First-principles data

PBEsol on HSE06 bands + spin-orbit coupling gives GaBP2 [R3m, rhombohedral] (biaxially strained by +3% in the (0001) plane) an electron mobility at 300 K (mean over directions) of 229.5 cm²/(V s), an electron mobility at 300 K (in the strained plane, on average) of 245.6 cm²/(V s), an electron mobility at 300 K (normal to the strained plane) of 197.4 cm²/(V s), a hole mobility at 300 K (mean over directions) of 429.0 cm²/(V s), a hole mobility at 300 K (in the strained plane, on average) of 537.1 cm²/(V s) and a hole mobility at 300 K (normal to the strained plane) of 212.8 cm²/(V s). PBEsol on HSE06 bands + spin-orbit coupling predicts that wurtzite silicon carbide (biaxially strained by +1.5% in the (10-10) plane) has an electron mobility at 300 K (mean over directions) of 1549 cm²/(V s), an electron mobility at 300 K (in the strained plane, on average) of 1699 cm²/(V s), an electron mobility at 300 K (normal to the strained plane) of 1248 cm²/(V s), a hole mobility at 300 K (mean over directions) of 337.4 cm²/(V s), a hole mobility at 300 K (in the strained plane, on average) of 174.2 cm²/(V s) and a hole mobility at 300 K (normal to the strained plane) of 663.9 cm²/(V s). Measurements on unstrained SiC (4-layer polytype, P63mc) find an electron mobility of 900 cm²/(V s) (300 K, handbook's upper value for pure samples). Measurements on unstrained SiC (phase not stated) find a hole mobility of 115 cm²/(V s).